DFT results

1. Ga2AlB3N2P4 (space group Cm), +0.75% biaxial strain in the (001) plane: DFT (r2SCAN) calculated band gap 0.5 eV
2. monoclinic MgCd2ZnSO3 (space group No. 6), +0.8% uniaxial strain parallel to [010]: r2SCAN+rVV10 calculated band gap 0.9 eV
3. B20 RuGe (space group P213): DFT-PBEsol (remark: doubtful: the gap is so narrow that the bands may be crossed or inverted) calculated band gap 0.1 eV [expt.: band gap 0.15 eV (B20 cubic, ceramic, electrical resistivity)]
4. tetragonal TaPd2Al intermetallic (space group No. 123): hybrid DFT (HSE06) calculated band gap 0.0 eV
5. rhombohedral Ge4SSeTe2 (space group No. 160), under biaxial strain of -1.5% in the (0001) plane, other dimensions fixed: hybrid DFT (HSE06) calculated band gap 0.4 eV
6. Be3CdTe4 (space group P-43m): DFT-PBEsol calculated band gap 1.8 eV
7. SrMgCuSi2 (space group I-4m2), on the lattice of SrMgAuSi2: hybrid DFT (HSE06) calculated band gap 0.0 eV
8. MgZnSi2O6 (space group I222): r2SCAN+D3(BJ)-ATM calculated band gap 4.6 eV